We ran rVV10 on GaCl2Br (C2/m) (at 6 GPa) and found that its min. optical phonon freq. at Γ (imag. as negative) is -44.84 1/cm.
When NaMnCl$_3$ (#148) (biaxial ε$_∥$ = +3%, (11$\bar{2}$0) plane) is calculated with SevenNet-l3i5 (machine-learned potential), the min. optical phonon freq. at Γ (imag. as negative) is 72.82 1/cm.
When LiAlC (#216) is calculated with PBEsol+D3(BJ), the hole effective mass (harmonic mean over directions) is 0.429 mₑ.
When Pt$_2$AgAu$_5$ (#139) is calculated with DFT-PBEsol, the average volume per atom is 16.4 Å3/atom.
When MgSc2SnN4 (I-42m) is calculated with HSE12s, the Debye temperature Θ$_D$ from the average sound velocity is 500.3 K.
We ran HLE17 on Ba2MgTe2F2 (P-4m2) (remark: doubtful) and found that its hole effective mass (harmonic mean over directions) is 1.484 mₑ.
When hexagonal LiO ([11$\bar{2}$0] axis strained uniaxially by -1.5%) is calculated with DFT-PBEsol, the min. optical phonon freq. at Γ (imag. as negative) is 131.5 1/cm and the in-plane (⊥ c) lattice thermal conductivity at 300 K is 7.154 W m-1 K-1.
We ran GFN1-xTB (tight binding) on InGaAl2P4 (Amm2) and found that its average volume per atom is 22.7 Å3/atom.
When Pb$_3$Sn$_2$SeTe$_4$ (#107) (under uniaxial strain of +2.4% in the [100] direction, other dimensions fixed) is calculated with DFT (LDA), the strain energy per atom is 4.664 meV atom⁻¹ and the uniaxial stress σ (positive in tension) is 1.976 GPa.
We ran DFT-PBEsol on ScInN2 (Pmmn) (remark: without LO-TO splitting) and found that its highest phonon wavenumber at q = 0 (without LO–TO splitting) is 568 1/cm.
We ran optB88-vdW on Mg$_2$Pd$_3$Zn (#123) and found that its average volume per atom is 15.4 Å3/atom.
We ran AM05 on YSi2 (P6/mmm) and found that its electronic density of states near the Fermi level (within about 0.2 eV) is 0.579 states/eV per atom and its mean magnitude of the group velocity on the Fermi surface is 7.015 10⁵ m/s.
We ran DFT-HSE06 on Sr$_2$CuO$_3$ (#71) (biaxial ε$_∥$ = +2.4%, (001) plane) and found that its calculated bandgap is 0.00 eV. Experimentally, unstrained Sr2CuO3 (single-chain cuprate, Immm) has a band gap of 1.5 eV.
We ran DFT-PBEsol on TiTa2W3 (P4/mmm) and found that its min. optical phonon freq. at Γ (imag. as negative) is 64.25 1/cm.
When LaAlGe (#187) is calculated with HISS, the min. optical phonon freq. at Γ (imag. as negative) is -31.93 1/cm.
When Sc$_3$InAl$_2$N$_6$ (#156) is calculated with PET-OMAD-S (machine-learned potential), the VRH shear modulus G is 140.5 GPa, the aggregate Young's modulus Y (VRH) is 345.7 GPa, the single-crystal elastic constant C11 is 421.0 GPa, the single-crystal elastic constant C12 is 125.5 GPa, the single-crystal elastic constant C13 is 93.62 GPa and the single-crystal elastic constant C33 is 457.2 GPa.
We ran TPSS on Co$_2$Pt$_2$NiAl (#99) (remark: doubtful: it includes the strain energy of another functional's geometry) and found that its E$_f$ is -0.23 eV atom⁻¹.
When Ti3WZn2 (P4/mmm) (on the lattice of Ti3WAl2) is calculated with BLYP, the electronic density of states near the Fermi level (within about 0.2 eV) is 0.898 states/eV per atom.
When MgZrCuAg (#216) is calculated with EAM (force field), the min. optical phonon freq. at Γ (imag. as negative) is 141.2 1/cm.
When AuGaSe2 (P-4m2) is calculated with rev-vdW-DF2, the min. optical phonon freq. at Γ (imag. as negative) is -57.38 1/cm.
We ran DFT-PBEsol on antiperovskite Mg$_3$NBi and found that its average volume per atom is 16.9 Å3/atom.
We ran PBEsol+SOC on Ba$_2$RuZnO$_6$ (#225) (remark: not the ground state) and found that its electronic density of states near the Fermi level (within about 0.2 eV) is 0.522 states/eV per atom, its maximum spin magnetic moment on a single atom is 1.180 Bohr magnetons and its maximum magnitude of the site-projected orbital moment is 0.058 Bohr magnetons.
We ran r2SCAN+D3(BJ) on BiSb$_3$S$_4$TeSe (#8) and found that its theoretical density is 5.568 g/cm³, its average nearest-neighbor distance is 2.694 angstrom, its lattice parameter along the a axis is 19.41 angstrom, its b lattice parameter is 4.005 angstrom, its c lattice constant is 7.030 angstrom and its conventional unit cell angle β is 97.29 deg.
We ran DFT-r2SCAN on SrZnO2 (R-3m) (-2% biaxial strain in the (10-10) plane) and found that its min. optical phonon freq. at Γ (imag. as negative) is 117.4 1/cm, its average electronic part of the relative permittivity is 3.209 and its long-wavelength refractive index n$_∞$ averaged over polarisation directions is 1.791.